Calculated properties

[optB88-vdW] Li3Sb in Fm-3m, (110) surface, 13.9 Å film (remark: doubtful: it includes the strain energy of another functional's geometry): γ_surf = 0.6 J m⁻²
[PBEsol] B20 nickel monosilicide in #198, Ir substitutional on Ni, 1 out of 16: substitution energy = -0.3 eV
[LDA] double perovskite MgLa2TiO6 (remark: doubtful: it includes the strain energy of another functional's geometry): formation energy from the elements = -3.5 eV per atom
[PBE] Ni2B (dinickel boride) in #140, (101) surface, t_film = 8.0 Å (remark: doubtful: it includes the strain energy of another functional's geometry): γ_surf = 2.2 J m⁻²
[PBEsol] Sr2HfGeO6 in #225: static dielectric constant ε_0 = 28
[PBE] CoPd, (11-20)-cut slab, slab thickness of about 8 Å: net magnetization = 1.1 μ_B/atom
[PET-OMat-S (machine-learned potential)] Mg2Cd3ZnTe6 in #21: VRH shear modulus G = 13.89 GPa, Young's modulus (Voigt–Reuss–Hill average) = 36.93 GPa, ν (Hill average) = 0.329
[r2SCAN] calcium chromite spinel (remark: doubtful: it includes the strain energy of another functional's geometry): formation energy from the elements = -2.6 eV per atom; vs measured: CaCr2O4 (Pnma): formation enthalpy = -1830 kJ/mol (298 K, thermochemical tables)
[PET-OMat-S (machine-learned potential)] ordered Sn0.25Si0.75 in #160: formation energy from the elements = 0.1 eV per atom
[PBE] Cs4BiNbBr3Cl9 in Cm: m_h* (harmonic average over directions) = 3.103 m_0, energy of mixing ΔE_mix (reference states: Cs4BiNbBr12 and Cs4BiNbCl12, both in space group R-3m) = 3.725 meV atom⁻¹
[HSE06@PBE] Sr3CdF8 in #221, Hg substitutional on Cd, 1 out of 4: calculated largest energy gap near the Fermi level = 5.905 eV, calculated energy of the lowest unoccupied state relative to the highest occupied state = 5.905 eV
[PBE] ordered Ga0.2Al0.8As(100) slab in #44, t_film = 6.1 Å: average nearest-neighbour interatomic distance = 2.470 Å, slab thickness d between the centres of the outermost atoms = 4.561 Å, minimum distance between any two atoms = 2.452 Å